* hcp Pd (#194): PBEsol DOS within ~0.2 eV of E_F 2.314 states/eV per atom, Fermi-surface average of v_F 2.323 10⁵ m/s
* Sc5InN6 (#10): PET-MAD-S 1.6 (machine-learned potential) B_0 192 GPa
* body-centered cubic Ba: PET-OMAD-S (machine-learned potential) average volume per atom 58 Å^3/atom; vs expt.: volume = 62.50 Å³/atom (5 K, diffraction)
* CuSnO2 (#99), P = 2 GPa: r2SCAN+D3(BJ) DOS within ~0.2 eV of E_F 0.387 states/eV per atom, Fermi-surface average of v_F 3.815 10⁵ m/s
* ZrMoCN (#160): PBE (remark: without LO-TO splitting) highest optical phonon frequency at Γ 619 cm⁻¹
* HfTiZr2O8 (#111), -1.5% axial strain in the [001] direction: HSE06 calculated E_g 5.0 eV
* CoCuGeSi (#26), uniaxial [010] strain of +2.4%, laterally clamped: AM05 calculated E_g 0.0 eV
* Sn2Ge3SiN8 (#8): HSE06@PBE calculated E_g 2.3 eV
* Al2AsSb (#31): LDA lowest optical phonon frequency at Γ (imaginary shown as negative) 62.24 cm⁻¹
* Sn2Si3CGe4 (R3m), at 6 GPa: PBEsol average volume per atom 20 Å^3/atom
* AgTaO3 (#167), +1.5% axial strain in the [0001] direction: revTPSS direction-averaged hole mass m_h (harmonic mean) 1.581 m0, strain energy E_s 1.245 meV per atom, axial stress under uniaxial loading (tensile positive) 2.423 GPa
* YAlBN3 (P3m1): r2SCAN+rVV10 direction-averaged hole mass m_h (harmonic mean) 0.920 m0